Zn3HgCd2S6 in P3m1, trigonal, biaxial ε∥ = -2%, (10-10) plane; HSEsol+SOC; calculated smallest direct gap 1.763 eV
ordered In0.2Ga0.8As in R3m, rhombohedral; DFT (r2SCAN); enthalpy of formation -0.43 eV per atom
TaP in I41md, -2.4% uniaxial strain along [001]; revTPSS; E_strained − E_unstrained 6.740 meV atom⁻¹; uniaxial stress (tension positive) -5.882 GPa
ZnSrO2 in R-3m, rhombohedral; DFT (r2SCAN); conduction-band effective mass 0.54 m0
Na2YbCl4 in I4/mmm; PET-OMat-S (machine-learned potential); enthalpy of formation -1.83 eV per atom
Ag2BaSiTe4 in I222, orthorhombic; DFT (r2SCAN); enthalpy of formation -0.64 eV per atom
Ba4N2HCl in R-3m, rhombohedral; DFT (PBEsol) (remark: without LO-TO splitting); maximum zone-center phonon frequency (no LO-TO splitting) 724 cm⁻¹
VCr3B2 in Fmm2; hybrid DFT (HSE06) (remark: doubtful: the cell and its end members may not have kept one structure); enthalpy of mixing ΔH_mix from the I4/mcm end members Cr2B and V2B -4.738 meV atom⁻¹
CsLiO2Cl in Cm; LAK; electronic density of states near the Fermi level (within about 0.2 eV) 0.850 states/eV per atom
ordered CdS0.8Te0.2 in P3m1, trigonal; Stillinger-Weber (force field) (remark: without LO-TO splitting); maximum zone-center phonon frequency (no LO-TO splitting) 373 cm⁻¹
SrLiAs in P4/nmm, tetragonal; DFT (r2SCAN); directionally averaged lattice thermal conductivity κL at 300 K 5.235 W/m-K; lattice thermal conductivity perpendicular to the c axis at 300 K 5.880 W/m-K; lattice thermal conductivity parallel to c (300 K) 3.947 W/m-K; Tr(κL)/3 at 300 K with zero isotopic mass variance 5.389 W/m-K
YInO3 in Pnma; DFT (PBEsol); εs 37.4 [experiment: YInO3 (P63cm): static permittivity = 10 (295 K, impedance spectroscopy)]
HgI in Cmme, orthorhombic; TASK; electronic density of states near the Fermi level (within about 0.2 eV) 0.775 states/eV per atom; average electron speed at the Fermi level 3.258 10⁵ m/s
TiBaLi2O4 in I-42m, tetragonal, +1.5% uniaxial strain parallel to [001]; hybrid DFT (HSE06); calculated band gap Eg 6.02 eV
ordered Mg0.5Cd0.25Zn0.25O in P-4m2, tetragonal, biaxial ε∥ = +1%, (001) plane; SCAN; cell volume per atom 12.8 Å³/atom
Na2InGaTe4 in I-42m; WC; enthalpy of formation -0.49 eV per atom